First-principles data

According to GGA-PBEsol, 2H-CuAlO<sub>2</sub> (space group P6<sub>3</sub>/mmc) (biaxial ε<sub>∥</sub> = -3.6%, (11-20) plane) has an ε<sub>s</sub> of 9. Experiment gives unstrained CuAlO2 (R-3m) a static permittivity of 9.3 (single crystal, in the basal plane, infrared reflectance and fringe fit).